Simulation summary

We ran PBEsol on CuCo4AlSe8 (space group F-43m, No. 216) and found that its computed minimum direct energy gap is 0.308 eV.
When AlBN2 (space group P3m1) (+2% biaxial strain in the (0001) plane) is calculated with GW (G0W0@PBE), the computed minimum direct energy gap is 6.316 eV.
When Cs4PbSnSe6 (space group Cm, No. 8) ((001) biaxial strain, ε_∥ = +3%, ε_⊥ = 0) is calculated with rev-vdW-DF2, the computed minimum direct energy gap is 0.998 eV.
When ordered MoS0.5Se1.5 (space group P-6m2, No. 187) is calculated with GFN1-xTB (tight binding) (remark: doubtful: it relaxed to a cell whose proportions differ from the given one's by over 8%), the computed minimum direct energy gap is 0.490 eV.
When GaYN2 (space group P3m1, No. 156) is calculated with GW (G0W0@PBE), the computed minimum direct energy gap is 1.903 eV.
We ran HSE06@PBE on cotunnite hafnium dioxide (-2% biaxial strain parallel to (010)) and found that its computed minimum direct energy gap is 5.541 eV. In the lab, unstrained HfO2 (monoclinic, P21/c) shows a smallest direct gap of 5.61 eV (powder, 300 K, diffuse reflectance).
When GeS (germanium(II) sulfide) (space group R3m, No. 160) (+2% axial strain along [0001] at fixed cross-section) is calculated with PBEsol0, the computed minimum direct energy gap is 0.982 eV. As measured, unstrained GeS (Pnma) has a smallest direct gap of 1.6 eV (single crystal, room-temperature absorption).
When CsPbI3 (caesium lead iodide) (space group I4/mcm, No. 140) is calculated with HSE06@PBE, the computed minimum direct energy gap is 1.821 eV.
When ZnTe (space group P3m1) is calculated with GLLB-SC, the computed minimum direct energy gap is 1.961 eV. Measurements on ZnTe (zinc blende, F-43m) find a band gap of 2.25 eV.
When Mg2Cd3O5 (space group Imm2) is calculated with HSE03, the computed minimum direct energy gap is 1.693 eV.
We ran HSE06@PBE on Pb2ZrSnO6 (space group Pmm2) (-1.5% uniaxial strain along [100]) and found that its computed minimum direct energy gap is 3.959 eV.
When In2Ga6TeSe7 (space group P3m1) (+5.4% shear strain between [1-100] and [0001]) is calculated with r2SCAN+rVV10, the computed minimum direct energy gap is 0.741 eV.
We ran HSE06 on Cs2AuScCl6 (space group P-3m1, No. 164) and found that its computed minimum direct energy gap is 3.658 eV.
We ran PBEsol on Pb2TiSnO6 (space group P4/mmm) and found that its computed minimum direct energy gap is 1.789 eV.
When hexagonal lanthanum(III) oxide (space group P-3m1, No. 164) (+1% [0001] uniaxial strain) is calculated with GW (G0W0@PBEsol), the computed minimum direct energy gap is 5.598 eV. Measurements on La2O3 (C-form, Ia-3) find an optical gap of 5.6 eV (film, onset of strong absorption, UV absorption edge).
When Zn2MgWO6 (space group I4/m, No. 87) is calculated with PBEsol0, the computed minimum direct energy gap is 3.732 eV.
We ran PBEsol on Pb2HfTiO6 (space group P4/mmm, No. 123) (lattice parameters set to Pb2HfZrO6 values) and found that its computed minimum direct energy gap is 1.675 eV.
We ran WC on ordered Hf0.25Ti0.75O2 (space group Cmmm, No. 65) and found that its computed minimum direct energy gap is 2.036 eV.
We ran HSE06@PBE on BaSe (space group Fm-3m) (on the lattice of BaTe) and found that its computed minimum direct energy gap is 3.045 eV. Measurements on unstrained BaSe (phase not stated) find a smallest direct gap of 3.66 eV (2 K, at X).
When InAlPAs (space group R3m, No. 160) (-1.5% biaxial strain parallel to (0001)) is calculated with GW (G0W0@PBE), the computed minimum direct energy gap is 1.510 eV.
When InGaP2 (space group P3m1) (-3% biaxial strain in the (0001) plane) is calculated with PBE0, the computed minimum direct energy gap is 2.423 eV. When unstrained InGaP2 (alloy, F-43m) is measured, the band gap is 1.9 eV (295 K).
When InAl2GaP3Sb (space group P1, No. 1) (lattice parameters set to InAl2GaAs3Sb values) is calculated with PBEsol, the computed minimum direct energy gap is 0.336 eV.
We ran HSE06@PBE on Ag2TaNbO6 (space group R3, No. 146) (+2.4% biaxial strain parallel to (0001)) and found that its computed minimum direct energy gap is 3.787 eV.
When InGaAlN3 (space group P3m1, No. 156) (-0.75% biaxial strain parallel to (0001)) is calculated with LDA, the computed minimum direct energy gap is 0.753 eV.
We ran HSE06+D3(BJ) on 2H delafossite copper(I) aluminate ((0001) biaxial strain, ε_∥ = -3.6%, ε_⊥ = 0) and found that its computed minimum direct energy gap is 3.825 eV.
We ran LAK on HgAs2O6 (space group P-31m, No. 162) and found that its computed minimum direct energy gap is 2.269 eV.
When ordered Sc0.5Al0.5N (space group R-3m, No. 166) is calculated with LDA, the computed minimum direct energy gap is 2.459 eV.
We ran HSE06@PBE on hexagonal tripotassium arsenide and found that its computed minimum direct energy gap is 0.685 eV.
We ran HSE06@PBE on Li2CdSiS4 (space group I-4, No. 82) and found that its computed minimum direct energy gap is 4.264 eV. As measured, Li2CdSiS4 (orthorhombic, Pmn21) has a band gap of 3.76 eV.
We ran optB88-vdW on Hf2TiSiO8 (space group I-4m2, No. 119) (+2.4% axial strain along [110] at fixed cross-section) and found that its computed minimum direct energy gap is 3.545 eV.
When Ga2Al3P2As3 (space group R3m, No. 160) (+2% [1-100] uniaxial strain) is calculated with PBEsol, the computed minimum direct energy gap is 1.034 eV.
When stishovite (silicon(IV) oxide) (space group P42/mnm, No. 136) (sheared by +3.6% between the [001] and [100] axes) is calculated with PBEsol, the computed minimum direct energy gap is 4.994 eV. Measurements on unstrained SiO2 (P42/mnm) find an optical gap of 8.75 eV (single crystal, 290 K, optical absorption threshold).